Simulation summary

PBEsol run on MgRb2SiTe4 (I-42m, #121) finished: computed VBM–CBM gap = 1.32 eV
HSE06 run on Zr2ScSi (I-4m2, #119), on the lattice of ScZr2Al finished: computed VBM–CBM gap = 0.00 eV
PBEsol run on Hf4InGaO2 (P-6m2) finished: C33 = 218.4 GPa, C44 = 78.46 GPa, ν (Hill average) = 0.300, isotropic aggregate VP = 4.508 km s⁻¹, polycrystalline transverse sound velocity = 2.408 km s⁻¹, ΘD (elastic) = 320.2 K
BEEF-vdW run on Al4Cu2NiPt (Pmmm, #47) finished: ΔEf = -0.50 eV atom⁻¹
HSE06 run on InHf2C MAX phase, at 8 GPa finished: volume = 16.8 Å³ per atom
LDA run on SnTiTe2Se2 (C2, #5) finished: volume = 30.1 Å³ per atom
PET-OMAD-S+D3(BJ) (machine-learned potential) run on CdLiP (R-3m, #166) finished: arithmetic mean of the Voigt and Reuss shear moduli = 36.15 GPa, Young's modulus (Voigt–Reuss–Hill average) = 90.15 GPa, C11 = 122.2 GPa, C12 = 38.58 GPa, C13 = 29.82 GPa, C33 = 97.91 GPa
PET-OMat-S (machine-learned potential) run on PdY2Te (R3m, #160) (remark: without LO-TO splitting) finished: maximum zone-center phonon frequency (no LO-TO splitting) = 172 cm^-1
PBEsol run on Al3GaInScP6 (P3, #143) finished: CBM effective mass = 0.53 m0
HSE06 run on PtTa5 (P2/m, #10) finished: volume = 17.4 Å³ per atom
HISS run on LaHS2 (P21/m), -2% uniaxial strain along [100] finished: computed direct band gap = 3.763 eV, energy difference ΔE with respect to the unstrained lattice = 1.842 meV atom⁻¹, tension-positive uniaxial stress = -1.303 GPa
HSE06 run on In4Tl2KRbTe4 (C2/m, #12), on the lattice of RbKTl2Au4Te4 finished: computed VBM–CBM gap = 0.25 eV
LDA run on CsCu2BiCl6 (R-3), -1% uniaxial strain along [0001] finished: computed direct band gap = 1.963 eV
r2SCAN run on wurtzite CdSe (P63mc, #186) finished: lowest zone-center optical phonon frequency (negative if imaginary) = 33.94 cm^-1, average lattice thermal conductivity at 300 K = 8.038 W/m·K, κL perpendicular to c at 300 K = 7.805 W/m·K, c-axis lattice thermal conductivity at 300 K = 8.503 W/m·K, average lattice thermal conductivity of the isotopically pure crystal at 300 K = 8.240 W/m·K [expt.: thermal conductivity 4.53 W/(m K) (295 K), thermal conductivity 6.2 W/(m K) (hexagonal, point group 6mm, single crystal, in the basal plane, 293 K), thermal conductivity 6.9 W/(m K) (hexagonal, single crystal, along c)]
SevenNet-l3i5 (machine-learned potential) run on CuMgF4 (P21/c, #14), on the lattice of MgAgF4 (remark: without LO-TO splitting) finished: maximum zone-center phonon frequency (no LO-TO splitting) = 447 cm^-1
r2SCAN run on VWSi2C4 (P3m1) finished: ΔEf = -0.01 eV atom⁻¹
MEAM (force field) run on Ni2CoFe (P4/mmm, #123) finished: lowest zone-center optical phonon frequency (negative if imaginary) = 205.0 cm^-1
PBEsol run on GaAlY2O6 (P21/c, #14) finished: CBM effective mass = 0.49 m0
PBEsol run on PdV2BaO8 (P-3, #147), +2% biaxial strain in the (11-20) plane, other dimensions held (remark: without LO-TO splitting) finished: maximum zone-center phonon frequency (no LO-TO splitting) = 925 cm^-1
PBEsol run on CsCl-type CoSi (Pm-3m, #221), -0.5% uniaxial strain along [001] finished: electronic density of states near the Fermi level (within about 0.2 eV) = 0.897 states/eV per atom, mean Fermi velocity ⟨vF⟩ = 2.588 10⁵ m/s, spin polarization near the Fermi level = -52.42 %, largest local spin magnetic moment μ_spin = 0.473 μ_B, energy difference ΔE with respect to the unstrained lattice = -0.154 meV atom⁻¹, tension-positive uniaxial stress = 0.403 GPa
PBEsol run on TaAlBa2O6 (P4/mmm, #123) finished: arithmetic mean of the Voigt and Reuss shear moduli = 114.8 GPa, Young's modulus (Voigt–Reuss–Hill average) = 281.9 GPa, C11 = 343.9 GPa, C12 = 105.4 GPa, C13 = 106.3 GPa
r2SCAN run on Sn2TiC3 (P63mc, #186) (remark: without LO-TO splitting) finished: maximum zone-center phonon frequency (no LO-TO splitting) = 747 cm^-1
r2SCAN run on InGa5As6 (P31m), -1.5% uniaxial strain along [11-20] finished: computed direct band gap = 0.658 eV
r2SCAN run on AlSbO4 (P2/c), on the lattice of AlVO4 (remark: without LO-TO splitting) finished: maximum zone-center phonon frequency (no LO-TO splitting) = 920 cm^-1
rev-vdW-DF2 run on AlB2N3 (Cm, #8), at 7.5 GPa (remark: without LO-TO splitting) finished: maximum zone-center phonon frequency (no LO-TO splitting) = 1323 cm^-1
r2SCAN run on Lu2NS (P63/mmc, #194) finished: ρ(300 K) = 32.8 micro-ohm cm
PBEsol run on Zn2La3Ba (P4mm, #99) finished: lowest zone-center optical phonon frequency (negative if imaginary) = 34.97 cm^-1
r2SCAN run on AlZnY2 (Amm2, #38) finished: electronic density of states near the Fermi level (within about 0.2 eV) = 0.900 states/eV per atom, mean Fermi velocity ⟨vF⟩ = 2.847 10⁵ m/s, ħω_p (directional average) = 3.097 eV, orientation-averaged ρλ product = 19.17 10⁻¹⁶ Ω m²
PBEsol run on GaInFeMn (Pmmm, #47), -3% biaxial strain in the (010) plane, other dimensions held (remark: without LO-TO splitting) finished: maximum zone-center phonon frequency (no LO-TO splitting) = 277 cm^-1
PBEsol run on Rb2AgAuSe2 (P-6m2) finished: B0 = 35 GPa
PBEsol run on SrFeN (P4/nmm) finished: lowest zone-center optical phonon frequency (negative if imaginary) = 70.00 cm^-1
r2SCAN run on Hg2Mg4Se2TeS3 (C2, #5) finished: hole effective mass (harmonic mean over directions) = 0.493 m0, arithmetic mean of the Voigt and Reuss shear moduli = 16.23 GPa, Young's modulus (Voigt–Reuss–Hill average) = 44.05 GPa, ν (Hill average) = 0.357, isotropic aggregate VP = 3.985 km s⁻¹